O4TiZr (P21/m) by DFT-PBEsol => mean electronic relative permittivity 3.727, long-wavelength refractive index (mean over directions) 1.931 [observed: O4TiZr (Pbcn): refractive index = 2.2 (film, at 500 nm)]
WMoSeTe3 (P21/m), sheet, 2 layers by r2SCAN+rVV10 => mean distance to the nearest neighbour 2.628 Å, height between the outermost atoms 10.85 Å, mean spacing of the layers 7.141 Å
InGa3Se4 (Cm), sheet, 1 layer by MS2 (remark: doubtful) => electron affinity 3.88 eV
Al2B2P3Sb (Amm2) by DFT-PBEsol => volume 17.4 Å³/atom
CsK3O4Tl4 (P1) by DFT-r2SCAN => hole mass (harmonic mean over directions) 1.951 m_e, highest zone-centre vibration of the computed cell 370.8 cm⁻¹, energy of mixing from KTlO and CsTlO in the C2/m structure 13.65 meV/atom
Bi2STe2 (R-3m), nanosheet, 3 layers by r2SCAN+D4 => calculated smallest direct gap 0.614 eV [observed: bulk Bi2STe2 (R-3m): band gap = 0.22 eV (polycrystal, from the Seebeck coefficient against temperature)]
SiGe7 (P-43m) by DFT-PBEsol => density 4.976 g/cm³, lattice constant a 5.636 Å, mean distance from Si to its 4 nearest neighbours 2.412 Å, mean distance from Ge to its 4 nearest neighbours 2.445 Å
LaP2Ru2 (I4/mmm), selenium incorporated on the phosphorus sublattice, 1 in 10 by DFT-PBEsol => substitution energy 1.11 eV
GdInN2 (R-3m), neutral vacancy on the indium sublattice, 28-atom cell, from the pure elements by SevenNet-l3i5 (machine-learned potential) => formation energy 2.88 eV
AuMg3, (0001)-oriented film, about 8 Å thick, with Hg for the outermost Mg by DFT (LDA) => work function 4.53 eV
Se (P3121), Br substituting for Se, 1 in 27 by DFT (LDA) => calculated gap between filled and empty levels 0.000 eV
N2TaV(11-20) surface (P-6m2), 5.7 Å film by PET-MAD-S 1.6 (machine-learned potential) => surface energy 3.29 J/m2
CdHgSTe(11-20) surface (P3m1), 4.4 Å film by RPBE (remark: doubtful: it includes the strain energy of another functional's geometry) => surface energy 0.00 J/m2
CN2Ti3 (P-3m1) by DFT-PBE => lattice constant a 3.025 Å, lattice constant c 7.409 Å, density 5.192 g/cm³, mean distance to the nearest neighbour 2.128 Å, shortest distance between two atoms 2.123 Å
C2N2Nb3Ta (Pmm2), oxygen incorporated on the nitrogen sublattice (next to 6 Nb), 25% O by DFT (LDA) => density of states within about 0.4 eV of the Fermi level 0.467 states/eV per atom
Nb2O6PbSr (Cmmm), phosphorus incorporated on the oxygen sublattice (2-fold site), 1 in 18 by DFT-r2SCAN => substitution energy 4.17 eV
Pb2Rh(101) surface (I4/mcm), 6.7 Å film by DFT-r2SCAN (remark: doubtful: it includes the strain energy of another functional's geometry) => surface energy 0.61 J/m2
rutile (O2Ti), (110)-oriented surface, 9.7 Å film by DFT-r2SCAN => calculated smallest direct gap 1.787 eV [observed: bulk O2Ti (rutile, P42/mnm): smallest direct gap = 3.2 eV]
1T-TiSe2 (P-3m1), sheet, 3 layers by DFT (LDA) => work function 5.59 eV
Al2Ga2InP5(100) surface (Imm2), 7.8 Å film by DFT-PBEsol => electron affinity 4.30 eV
Ca2HfGeO6 (Fm-3m) by MACE-MPA-0 (machine-learned potential) => bulk modulus 171 GPa
BGa2Ti6 (P-62m) by DFT (LDA) => density of states within about 0.4 eV of the Fermi level 1.074 states/eV per atom
α-Ga(010) surface, 15.3 Å film by r2SCAN+D3(BJ) (remark: doubtful: it includes the strain energy of another functional's geometry) => surface energy 1.34 J/m2 [observed: Ga (Cmce): mean surface energy = 0.77 J/m² (293 K)]
AlInMgO4 (R3m), neutral copper in an interstitial position, 28-atom cell, from the pure elements by DFT-PBEsol (remark: doubtful: it includes the strain energy of another functional's geometry) => formation energy 3.87 eV
O4ScTa (Pc), neutral vacancy on the tantalum sublattice, 24-atom cell by DFT-HSE06 => calculated widest gap near the Fermi level 2.328 eV, calculated gap between filled and empty levels 2.196 eV, net spin moment of the cell 3 μB, largest spin moment on one atom 0.824 μB
MoS4Se4W3 (Pmm2), tellurium incorporated on the selenium sublattice (site 1 of 2), 1 in 8 by DFT (LDA) => calculated widest gap near the Fermi level 0.633 eV, calculated gap between filled and empty levels 0.633 eV
alpha-SnO (P4/nmm), sheet, 2 layers by DFT (LDA) => electron affinity 3.64 eV [observed: SnO (P4/nmm): electron affinity = 3.8 eV (printed film about 4 nm thick, UPS)]
zincblende BiGa (F-43m), neutral oxygen in an interstitial position, 32-atom cell by DFT-r2SCAN (remark: doubtful) => density of states within about 0.4 eV of the Fermi level 0.201 states/eV per atom
Mn3FeRu2As3 (Amm2) by DFT-PBE => density 8.370 g/cm³, mean distance to the nearest neighbour 2.478 Å, lattice constant a 3.553 Å, lattice constant b 11.27 Å, lattice constant c 6.415 Å, mean distance from Fe to its 4 nearest neighbours 2.409 Å
CaO3Ru(100) surface (Pnma), 11.1 Å film by DFT-r2SCAN (remark: doubtful) => work function 4.47 eV
Co2Fe3Ni3 (P-4m2), zinc incorporated on the nickel sublattice (site 1 of 3), 16.7% Zn by DFT-PBEsol => lattice constant a 3.481 Å, lattice constant c 7.169 Å, mean distance from the doped site to its 12 nearest neighbours 2.512 Å, change in volume per atom 1.435 %
CaO4Pd3 (Pm-3n), fluorine incorporated on the oxygen sublattice, 1 in 16 by DFT-PBEsol => substitution energy 0.24 eV